{"formula": "orthorhombic Ra2Nb2O7", "sg": "#36", "xc": "DFT-r2SCAN", "volume [Å³ per atom]": 16.0}
{"formula": "Y2RhIr3", "sg": "R-3m", "xc": "DFT-r2SCAN", "volume [Å³ per atom]": 17.8}
{"formula": "orthorhombic RbPSe6", "sg": "#29", "experiment": "volume 28.92 Å³/atom (293 K, diffraction)", "xc": "r2SCAN+rVV10", "volume [Å³ per atom]": 28.8}
{"formula": "rhombohedral Ra2EuBiO6", "sg": "#148", "xc": "DFT-r2SCAN", "volume [Å³ per atom]": 16.8}
{"formula": "Sr(OH)I", "sg": "C2/m", "xc": "DFT-r2SCAN", "volume [Å³ per atom]": 24.0}
{"formula": "Ti3As", "sg": "I-4", "xc": "DFT-r2SCAN", "volume [Å³ per atom]": 16.4}
{"formula": "monoclinic Ba2PtNpO6", "sg": "#12", "xc": "DFT-r2SCAN", "volume [Å³ per atom]": 16.3}
{"formula": "orthorhombic YRhIr2B2", "sg": "#65", "xc": "DFT-r2SCAN", "volume [Å³ per atom]": 13.3}
{"formula": "orthorhombic BaCuVS3", "sg": "#63", "xc": "DFT-r2SCAN", "volume [Å³ per atom]": 20.2}
{"formula": "monoclinic V4CrAl", "sg": "#10", "xc": "DFT-r2SCAN", "volume [Å³ per atom]": 13.5}
{"formula": "tetragonal Rb3Pd2F7", "sg": "#139", "xc": "DFT-r2SCAN", "volume [Å³ per atom]": 17.3}
{"formula": "orthorhombic Sc2TiPd5", "sg": "#55", "xc": "DFT-r2SCAN", "volume [Å³ per atom]": 16.2}